PtCoGeSi (P4mm, tetragonal) was studied in PET-OMat-S (machine-learned potential), where its heat of formation equals -0.30 eV atom⁻¹.

Ge2PdNiSi4 (Pm, monoclinic) was studied in GGA-PBEsol (remark: doubtful: it includes the strain energy of another functional's geometry), where its heat of formation equals -0.13 eV atom⁻¹.

Na6SbBi (P-6m2, hexagonal) was studied in rVV10 (remark: doubtful: it includes the strain energy of another functional's geometry), where its heat of formation equals -0.43 eV atom⁻¹.

Within DFT-LDA, NbW2MoS8 (P3m1, trigonal) (remark: doubtful: it includes the strain energy of another functional's geometry) is found to have a heat of formation of -1.08 eV atom⁻¹.

Ba2EuSi6 (P-3m1) was studied in PET-OMat-S (machine-learned potential), where its heat of formation equals -0.39 eV atom⁻¹.

Within GGA-PBE, TaNbP2 (Pmm2) (Pmm2 order with 38% unlike pairs) is found to have a heat of formation of -1.01 eV atom⁻¹.

Sc2InAl3Mg3O12 (Cm, monoclinic) was studied in DFT-LDA (remark: doubtful: it includes the strain energy of another functional's geometry), where its heat of formation equals -3.12 eV atom⁻¹.

Within GGA-PBE, tetragonal WO3 (P4/ncc, tetragonal) (remark: doubtful: it includes the strain energy of another functional's geometry) is found to have a heat of formation of -2.24 eV atom⁻¹. When WO3 (P21/c) is measured, the formation enthalpy is -842.9 kJ/mol.

Within SCAN, rutile GeO2 (P42/mnm, tetragonal) (initial structure: rutile) is found to have a heat of formation of -1.87 eV atom⁻¹. In the lab, it shows a formation enthalpy of -580.1 kJ/mol (298.15 K).

Within GGA-PBEsol, wurtzite CdO (P63mc, hexagonal) is found to have a heat of formation of -1.01 eV atom⁻¹. Experiment gives CdO (monteponite, Fm-3m) a formation enthalpy of -61.7 kcal/mol (298 K).

GaAlPSb (Pmm2) was studied in GGA-PBEsol, where its heat of formation equals -0.23 eV atom⁻¹.

Within SevenNet-l3i5 (machine-learned potential), Ca2TiSnO6 (Pmm2, orthorhombic) is found to have a heat of formation of -2.59 eV atom⁻¹.

Within WC, LiSbS2 (C2/c, monoclinic) is found to have a heat of formation of -0.74 eV atom⁻¹.

GaBP2 (R3m) was studied in SCAN (remark: doubtful: it includes the strain energy of another functional's geometry), where its heat of formation equals -0.21 eV atom⁻¹.

CoNi2Si6 (Cmcm) was studied in DFT-LDA, where its heat of formation equals -0.55 eV atom⁻¹.

Within GGA-PBE, Mn2Pt3C (P4332, cubic) is found to have a heat of formation of 0.09 eV atom⁻¹.

Within optB88-vdW, CrMn3Te4 (C2/m) (remark: doubtful: it includes the strain energy of another functional's geometry) is found to have a heat of formation of -0.04 eV atom⁻¹.

Within SevenNet-l3i5 (machine-learned potential), Nb2O5 (P2/m, monoclinic) is found to have a heat of formation of -2.51 eV atom⁻¹. Experimentally, it has a formation enthalpy of -454 kcal/mol (high-temperature form, 298 K).

Within PET-OMat-S (machine-learned potential), ZrMo3Fe3Ge6 (Cmm2, orthorhombic) (remark: not the ground state) is found to have a heat of formation of -0.19 eV atom⁻¹.

Within GGA-PBE, Hf2CN (C2/m, monoclinic) (C2/m site ordering) is found to have a heat of formation of -1.20 eV atom⁻¹.

Within PBE+D3(BJ), Sc2I3Br3 (R3, rhombohedral) is found to have a heat of formation of -1.78 eV atom⁻¹.

Within PBE+D3(BJ), Mo2S3Se (P-6m2, hexagonal) (P-6m2 chemical order, 20% hetero-pairs) is found to have a heat of formation of -0.93 eV atom⁻¹.

Ca3Cd8 (Im-3m) was studied in r2SCAN meta-GGA, where its heat of formation equals -0.26 eV atom⁻¹.

Within MS2, Ta3Nb3C2N (P3) (remark: doubtful: it includes the strain energy of another functional's geometry) is found to have a heat of formation of -0.70 eV atom⁻¹.

Within PW91, a two-dimensional structure of WMoTe4 (remark: doubtful: it includes the strain energy of another functional's geometry) is found to have a heat of formation of -0.07 eV atom⁻¹.

Within DFT-LDA, BaSrHf2O6 (P4/mmm, tetragonal) is found to have a heat of formation of -3.70 eV atom⁻¹.

Within GGA-PBEsol, Mn2PtPdNi4 (Pmmm, orthorhombic) is found to have a heat of formation of -0.14 eV atom⁻¹.

Within PET-OMat-S+D3(BJ) (machine-learned potential), Ga4Sb3Bi (Cm, monoclinic) (Cm chemical order, 46% hetero-pairs) is found to have a heat of formation of -0.03 eV atom⁻¹.

Ta2O5 (Pmmn, orthorhombic) was studied in DFT-LDA, where its heat of formation equals -3.19 eV atom⁻¹. Experiment gives Ta2O5 (phase not stated) a formation enthalpy of -489 kcal/mol (298 K).

Within MACE-MPA-0 (machine-learned potential), VMo2CrN4 (P-3m1, trigonal) is found to have a heat of formation of -0.59 eV atom⁻¹.

Within BLYP, HfTiO4 (P-4m2, tetragonal) is found to have a heat of formation of -3.26 eV atom⁻¹. In experiments on HfTiO4 (orthorhombic alpha-PbO2 type, disordered, Pbcn), the formation enthalpy is -2034 kJ/mol, or -3.513 eV/atom (powder, 298 K, oxide-melt solution calorimetry with tabulated oxide enthalpies).

SrAl2NbO6 (I-42m, tetragonal) was studied in AM05 (remark: doubtful: it includes the strain energy of another functional's geometry), where its heat of formation equals -2.68 eV atom⁻¹.